DFT results

| Crystal | Space group | System | Functional | Remark | Result | lab value |
|---|---|---|---|---|---|---|
| Nb3TaVN5 | Cm | +2% biaxial strain in the (001) plane, other dimensions held | r2SCAN meta-GGA | - | average nearest-neighbor distance 2.186 Å; shortest Nb–neighbor distance in the first coordination shell 2.127 Å; longest Nb bond length in the first coordination shell 2.259 Å | - |
| SnSi<sub>7</sub>C<sub>8</sub> | R3m | +2% biaxial strain in the (0001) plane, other dimensions held | DFT (PBEsol) | - | directional harmonic mean hole mass ⟨1/m<sub>h</sub>*⟩⁻¹ 0.619 mₑ; strain energy 14.29 meV atom⁻¹; mean in-plane stress σ<sub>∥</sub> (positive = tensile) 10.04 GPa | - |
| RuAl<sub>2</sub> | I4/mmm | +1.5% biaxial strain in the (100) plane | SG4 | - | strain energy 6.060 meV atom⁻¹; mean in-plane stress σ<sub>∥</sub> (positive = tensile) 4.703 GPa | - |
| Zr2AgAuCd4 | Amm2 | on the lattice of Zr2AgAuZn4 | r2SCAN meta-GGA | - | electronic density of states near the Fermi level (within about 0.2 eV) 0.439 states/eV per atom | - |
| MgMo<sub>5</sub>S<sub>8</sub> | F-43m | - | HSE06 hybrid DFT | - | computed direct band gap 0.863 eV; directional harmonic mean hole mass ⟨1/m<sub>h</sub>*⟩⁻¹ 2.405 mₑ | - |
| Y<sub>4</sub>Rh<sub>3</sub>Pt | P4/mmm | +2% biaxial strain in the (110) plane | PET-MAD-S 1.6 (machine-learned potential) | - | strain energy 7.566 meV atom⁻¹; mean in-plane stress σ<sub>∥</sub> (positive = tensile) 3.001 GPa | - |
| Cd<sub>5</sub>Be<sub>3</sub>S<sub>7</sub>Te | Cm | - | MACE-MPA-0 (machine-learned potential) | - | bulk modulus K 53 GPa | - |
| V<sub>2</sub>InO<sub>6</sub> | C2/m | +1.5% biaxial strain in the (001) plane | HSE06 hybrid DFT | - | net magnetization 0.11 μ_B/atom | - |
| Pd<sub>6</sub>CuAuIn<sub>2</sub> | P-1 | +0.8% biaxial strain in the (001) plane | HSEsol+SOC | - | electronic density of states near the Fermi level (within about 0.4 eV) 0.286 states/eV per atom | - |
| InSn<sub>2</sub>Sb<sub>3</sub> | Cmcm | - | DFT (PBEsol) | - | electronic density of states near the Fermi level (within about 0.4 eV) 0.508 states/eV per atom | - |
| C<sub>5</sub>FeS<sub>5</sub> | C2/c | - | r²SCAN+rVV10 | doubtful | electron effective mass m* 2.96 mₑ | - |
| β-chromium heminitride | P-31m | - | CHGNet 0.3.0 (machine-learned potential) | - | atomic volume 9.6 Å³/atom | volume 9.97 Å³/atom (diffraction) |
| Fe4Ga3Ge | P4/mmm | - | DFT (PBEsol) | - | C<sub>13</sub> 154.2 GPa; C<sub>33</sub> 285.1 GPa; C<sub>44</sub> 115.5 GPa; max. atomic spin moment m<sub>s</sub> 0.729 μ_B; Hill-averaged Poisson ratio 0.297; polycrystalline longitudinal sound velocity 5.989 km/s | - |
| IrRh<sub>5</sub>Al<sub>8</sub> | P2/m | +0.75% biaxial strain in the (001) plane | r2SCAN meta-GGA | - | electronic density of states near the Fermi level (within about 0.4 eV) 0.409 states/eV per atom; strain energy 1.519 meV atom⁻¹; mean in-plane stress σ<sub>∥</sub> (positive = tensile) 2.237 GPa | - |
| Mg3S2Se | Cc | - | r²SCANh | - | computed E<sub>gap</sub> 4.29 eV | - |
| TaAuGa<sub>2</sub> | P4/mmm | - | TM | - | atomic volume 16.0 Å³/atom | - |
| CaMg2Ge2 | I4/mmm | - | DFT (PBEsol) | - | C<sub>33</sub> 105.2 GPa; C<sub>44</sub> 11.46 GPa; Hill-averaged Poisson ratio 0.326; polycrystalline longitudinal sound velocity 4.731 km/s; shear sound speed (polycrystalline) 2.406 km/s; θ<sub>D</sub>^el 286.6 K | - |
| RbCl<sub>2</sub> | I4/mmm | -1.5% biaxial strain in the (110) plane | BEEF-vdW | - | computed E<sub>gap</sub> 2.97 eV | - |
| epsilon-elemental iron | - | +2% uniaxial strain along [1-100] | HSEsol | - | atomic volume 9.5 Å³/atom | unstrained Fe (Im-3m): volume 11.78 Å³/atom (diffraction) |
| Pt<sub>2</sub>TaS<sub>6</sub> | C2/m | - | optB86b-vdW | - | electronic density of states near the Fermi level (within about 0.2 eV) 0.563 states/eV per atom | - |
| carbonyl sulphide | R3m | +1% biaxial strain in the (10-10) plane | HSE06+D3 | - | unit cell dimension c 5.943 Å; theoretical density 1.433 g/cm³; average nearest-neighbor distance 1.290 Å; shortest S–neighbor distance in the first coordination shell 1.547 Å; longest S bond length in the first coordination shell 1.547 Å | unstrained COS (F0_2, R3m): a = 6.21, c = 5.87 Å (below 135 K) |
| CoCu<sub>3</sub> | Pm-3m | spins up-up-down-down | HSE06 hybrid DFT | - | net magnetization 0.00 μ_B/atom | - |
| ZrTi<sub>4</sub>Ir | C2/m | +1.5% biaxial strain in the (001) plane | BEEF-vdW | - | electronic density of states near the Fermi level (within about 0.2 eV) 1.240 states/eV per atom; strain energy 4.557 meV atom⁻¹; mean in-plane stress σ<sub>∥</sub> (positive = tensile) 3.184 GPa | - |
| Cu<sub>2</sub>GaAlSe<sub>4</sub> | Aem2 | +1.2% biaxial strain in the (001) plane | r2SCAN meta-GGA | - | strain energy 1.499 meV atom⁻¹; mean in-plane stress σ<sub>∥</sub> (positive = tensile) 0.945 GPa | - |